1. cubic Cd$_4$As$_2$I$_3$ [No. 205], on the r2SCAN+rVV10 structure: G0W0 and the Wannier-Mott model, for the lowest exciton, which may be dark or indirect (remark: with the binding by the Wannier–Mott model) calculated optical band gap energy 2.27 eV
2. orthorhombic Dy$_2$Ba$_3$P$_4$S$_{16}$ [No. 60], on the r2SCAN structure: G0W0 and the Bethe-Salpeter equation, for the lowest exciton, which may be dark or indirect (remark: 4f levels left out) calculated optical band gap energy 3.76 eV
3. orthorhombic trinickel diborate [No. 58], on the r2SCAN+U structure: r²SCAN+U with independent particles and r²SCAN+U's gap, where absorption reaches 1 per μm (remark: by direct transitions alone, 0.11 eV above the indirect gap) calculated optical band gap energy 3.79 eV
4. rock salt europium(II) telluride [No. 225], on the HSE06 structure: r²SCAN with independent particles and HSE06's gap, where absorption reaches 1 per μm (remark: by direct transitions alone, 0.33 eV above the indirect gap) calculated optical band gap energy 1.87 eV; vs observed: band gap 2.0 eV (4f-5d, optical spectroscopy)
5. monoclinic zinc hexathiohypodiphosphate [No. 12], on the r2SCAN+rVV10 structure: G0W0 and the Wannier-Mott model, for the lowest exciton, which may be dark or indirect (remark: estimated for the indirect exciton, with the direct one at 3.79 eV, and with the binding by the Wannier–Mott model) calculated optical band gap energy 3.35 eV; vs observed: optical gap 3.4 eV
6. zinc-blende GaSb [F-43m], on the r2SCAN+rVV10 structure: r²SCAN+rVV10 with independent particles and HSE06's gap, where absorption reaches 1 per μm calculated optical band gap energy 0.94 eV; vs observed: band gap 0.73 eV (zinc blende, 300 K, direct)
7. antifluorite dimagnesium germanide [No. 225], on the r2SCAN structure: r²SCAN with independent particles and HSE06's gap, where absorption reaches 1 per μm (remark: by direct transitions alone, 1.33 eV above the indirect gap) calculated optical band gap energy 1.84 eV; vs observed: band gap 0.74 eV (extrapolated to 0 K)
8. CdI2-type germanium(II) iodide, on the r2SCAN+rVV10 structure: G0W0 and the Wannier-Mott model, for the lowest exciton, which may be dark or indirect (remark: with the binding by the Wannier–Mott model) calculated optical band gap energy 2.78 eV; vs observed: band gap 2.59 eV (optical measurement)